We ran r2SCAN+rVV10 on Pr2CoN3 [Immm] and found that its mass density is 7.47 g/cm^3, its E$_{hull}$ (compound itself excluded from the hull) is -32 meV atom⁻¹ and its density of states at the Fermi level is 0.21 per eV per atom.
When Ba$_{2}$SnS$_{4}$ (barium tin sulfide) [P2$_{1}$/c] is calculated with r2SCAN, the bulk modulus is 35 GPa.
When Zn$_{3}$TeS$_{2}$ [Cmc2$_{1}$] is calculated with r2SCAN, the G is 31 GPa and the Young's modulus (Y) is 81 GPa.
When Sc4CoNi2 [R-3m] is calculated with r2SCAN, the volume is 17.4 Å³/atom.
We ran r2SCAN+U on the (100) surface of Ruddlesden-Popper Sr3Fe2O6 [I4/mmm] and found that its surface energy σ is 0.96 J/m^2.
We ran r2SCAN on intermetallic BaMg$_{2}$Hg$_{9}$ [I4$_{1}$/amd] and found that its E$_{form}$ is -0.24 eV atom⁻¹.
When the (310) facet of AlHf$_{3}$N$_{4}$ (aluminum hafnium nitride) [Pm-3m] is calculated with r2SCAN+rVV10, the surface energy σ is 1.53 J/m^2.
When Ba4Mo3O10 [I4/mmm] is calculated with r2SCAN+U, the G is 58 GPa and the Young's modulus (Y) is 152 GPa.
When Cs$_{2}$NiO$_{2}$ (cesium nickel oxide) [I4/mmm] (gap: HSE06, wavelength: 589, thickness: 500) is calculated with r2SCAN+U with independent particles and HSE06's gap, the absorption coefficient at 589 nm is 0.00 per μm, the maximum theoretical power conversion efficiency (PCE) of a solar absorber layer 500 nm thick is 0.0 %, the independent-particle electronic dielectric constant is 3.10 and the constringence is 23.1.
When Ti5Nb3 [Pmm2] is calculated with r2SCAN, the largest atom-resolved magnetic moment is 0.92 Bohr magnetons, the net magnetization is 0.00 T, the modulus of the electron spin polarization P(E$_{F}$) is 0.00 % and the ferromagnetic stabilization energy relative to the lowest competing magnetic order is -48 meV per magnetic atom.
We ran r2SCAN on the (100) surface of TiSiO4 [F-43m] and found that its surface energy σ is 0.48 J/m^2.
When Ag2HgSiSeS3 [Cm] is calculated with HSE06 with spin-orbit coupling where it matters, at 300 K, the valence-band DOS effective mass m$_{d}$* from HSE06 is 2.23 m_e.
In the lab, CrNaSi2O6 (C2/c) shows a volume of 10.47 Å³/atom (diffraction). When kosmochlor (CrNaSi$_{2}$O$_{6}$) is calculated with r2SCAN+U, the volume is 10.5 Å³/atom.
When the intermetallic LaPt$_{2}$Zn$_{9}$(210) surface [I4$_{1}$/amd] is calculated with the study of adsorption in HSE06 (starting from r2SCAN's structures), the OH adsorption energy (HSE06) is -0.99 eV, the HSE06 ΔE$_{ads}$(Cl) is -1.72 eV and the HSE06-calculated ΔE_Cl* − ΔE_OH* is -0.728 eV.
We ran r2SCAN on Ag$_{8}$OsB$_{8}$C$_{31}$N$_{32}$ [P1] and found that its volume is 18.3 Å³/atom.
In the lab, CaSb2O6 (P-31m) shows a band gap of 3.6 eV (layered structure). We ran HSE06 on PbSb2O6-type CaSb2O6 [P-31m] and found that its calculated energy gap is 4.78 eV.